| compound | space group | system | method | remark | result | expt. |
|---|---|---|---|---|---|---|
| trigonal Cd$_{3}$Mg$_{3}$S$_{5}$Te | P3m1, #156 | - | BEEF-vdW | doubtful: the gap is so narrow that the bands may be inverted | mean electron effective mass 0.14 m_e | - |
| A15 Zr$_{3}$Au | - | - | PBEsol | - | lowest optical phonon at the zone centre (negative if imaginary) 89.15 cm⁻¹ | - |
| monoclinic YK$_{2}$BiSeS$_{3}$ | Pm, #6 | lattice fixed to that of YTl$_{2}$BiSeS$_{3}$ | r2SCAN | without LO-TO splitting | highest zone-center phonon frequency 254 cm-1 | - |
| NaO2Cl | Cmcm | - | r2SCAN | without LO-TO splitting | highest zone-center phonon frequency 830 cm-1 | - |
| AgZnPO4 | I-4 | - | PBEsol+U | doubtful | hole mass (harmonic mean over directions) 4.196 m_e | - |
| cubic boron monoarsenide | F$\bar{4}$3m, #216 | +1.5% uniaxial deformation along [001] | PBEsol | - | volume 13.8 Å³/atom | unstrained BAs (F-43m): volume 13.63 Å³/atom (diffraction) |
| triclinic InB$_{4}$PSbAs$_{3}$ | P1, #1 | - | QSGW | - | calculated band gap 1.58 eV | - |
| tetragonal Fe$_{4}$Pt$_{5}$ | I4/mmm, #139 | - | WC | - | net magnetic moment 1.41 μB/atom | - |
| cubic NbNi$_{5}$ | F$\bar{4}$3m, #216 | under 2 GPa | HSE06 | - | lowest optical phonon at the zone centre (negative if imaginary) 113.3 cm⁻¹ | - |
| orthorhombic ordered CaAuAs$_{0.25}$P$_{0.75}$ | Imm2, #44 | - | r2SCAN+SOC | doubtful: it includes the strain energy of another functional's geometry | formation energy -1.02 eV/atom | - |
| tetragonal Pt$_{5}$Cd | P4/mmm, #123 | - | OFR2 | - | density of states within about 0.2 eV of the Fermi level 1.264 states/eV per atom | - |
| tetragonal Pd$_{7}$In | I4/mmm, #139 | - | MS-B86bl | - | density of states within about 0.2 eV of the Fermi level 1.219 states/eV per atom | - |
| ZrTi3Ag2Cu2 | I4mm | - | PET-OMat-S (machine-learned potential) | - | formation energy -0.08 eV/atom | - |
| tetragonal RuPdAl$_{2}$ | P4/mmm, #123 | - | PET-OMAD-S (machine-learned potential) | - | elastic Debye temperature 481.5 K | - |
| tetragonal HfTiN$_{2}$S | I4mm, #107 | (001) biaxial strain, ε = -0.5% | LDA | without LO-TO splitting | highest zone-center phonon frequency 694 cm-1 | - |
| ε-Cu$_{3}$Sn | Pmmn, #59 | biaxially strained by +1.6% in the (001) plane, cell otherwise fixed | r2SCAN | without LO-TO splitting | highest zone-center phonon frequency 200 cm-1 | - |
| antiperovskite Mg$_{3}$NBi | - | - | WC | - | mean electron effective mass 0.20 m_e | - |
| tetragonal hafnium germanate (HfGeO$_{4}$) | I$\bar{4}$m2, #119 | - | LDA | doubtful: it includes the strain energy of another functional's geometry | formation energy -2.82 eV/atom | - |
| orthorhombic Hf$_{2}$ZrPt$_{3}$Ni$_{3}$Zn$_{3}$ | Imm2, #44 | - | PET-OMat-S (machine-learned potential) | - | volume 15.5 Å³/atom | - |
| tetragonal ordered ZnS$_{0.25}$Se$_{0.5}$Te$_{0.25}$ | I$\bar{4}$, #82 | - | Stillinger-Weber (force field) | - | volume 23.5 Å³/atom | - |
| orthorhombic In$_{3}$P$_{2}$Sb | Imm2, #44 | - | HISS | - | calculated smallest direct gap 0.910 eV | - |
| hexagonal Mo$_{4}$RuAlN$_{2}$ | P$\bar{6}$m2, #187 | - | HISS | - | calculated band gap 0.00 eV | - |
| monoclinic Sn$_{5}$GeSi$_{3}$C$_{3}$ | Cm, #8 | - | HSE06 | - | formation energy 0.66 eV/atom | - |
| SrMgCu2Hg2 | P-3m1 | - | PBEsol | - | volume 21.1 Å³/atom | - |